DFT results

Cu3NbS2Te2 [Cmm2] by r2SCAN → density 5.330 g/cm³, mean distance to the nearest neighbour 2.396 Å, lattice constant a 7.958 Å, lattice constant b 8.290 Å, lattice constant c 5.695 Å, mean distance from the Nb site to its 2 nearest neighbours 2.310 Å
TiTaCr4 [F-43m], +2% biaxial (110) strain at constant perpendicular cell length by r2SCAN (remark: without LO-TO splitting) → top optical phonon 389 cm⁻¹
NiAuBi3 [P2_1/m] by PET-OMat-S (machine-learned potential) (remark: without LO-TO splitting) → top optical phonon 197 cm⁻¹
Cd3ZnTe4 [Amm2], uniaxial strain ε = -3% along [100] by bond-order (force field) → energy relative to the unstrained cell 4.143 meV/atom, uniaxial stress, positive in tension -1.289 GPa
PdNiSi4 [R-3m] by HSE06 → energy of formation -0.26 eV per atom
Ti4TaMo3Al2 [P4mm] by r2SCAN → energy of formation -0.28 eV per atom
tetragonal SnTiO3 [P4mm] by PBEsol → volume 12.9 Å³ per atom
TiCu2Al [Fm-3m], +1.6% biaxial strain parallel to (001) by EAM (force field) → volume 14.5 Å³ per atom [measured: unstrained TiCu2Al (Fm-3m): volume 13.66 Å³/atom (diffraction)]
TiMoRuPt [Ama2] by r2SCAN → density of states within about 0.2 eV of the Fermi level 0.883 states/eV per atom
α-SrSiO3, -1.6% biaxial strain parallel to (100) by r2SCAN → lowest optical phonon at the zone centre (negative if imaginary) 91.54 cm⁻¹
GeC [R3m] by PBEsol → volume 11.9 Å³ per atom
In3RhGa2 [Immm] by r²SCAN+rVV10 → density of states within about 0.2 eV of the Fermi level 0.379 states/eV per atom
SrPd4In [F-43m] by rSCAN → energy of formation -0.52 eV per atom
MgTi2C [R-3m] by RPA@r²SCAN → energy of formation -0.49 eV per atom
SrPbP [P4/nmm], at 4.5 GPa by optB88-vdW → volume 27.9 Å³ per atom
Ag2PtF6 [R-3] by PBEsol (remark: without LO-TO splitting) → top optical phonon 555 cm⁻¹
Cu2ZrBi2 [P-3m1] by HSE06 → energy of formation -0.16 eV per atom
LiFeZr2O6 [R3] by r²SCAN0 → largest spin moment on one atom 4.308 μB
YCoBN [P4/nmm] by r2SCAN → resistivity at 300 K 17.1 μΩ cm
CaTiPd2 [P4/mmm], on the lattice of CaTiNi2 by r2SCAN → calculated band gap 0.00 eV
CsRbZn2Bi2 [P4mm] by r²SCAN+SOC → energy of formation -0.33 eV per atom
Cs2SrCdCl6 [Fm-3m] by PBEsol → energy of formation -1.93 eV per atom
LaThSe4Cl4 [C2] by optPBE-vdW → density of states within about 0.4 eV of the Fermi level 0.152 states/eV per atom
SrGeNb2O8 [C2/m], -3% biaxial strain parallel to (001) by HSE06 → calculated band gap 5.59 eV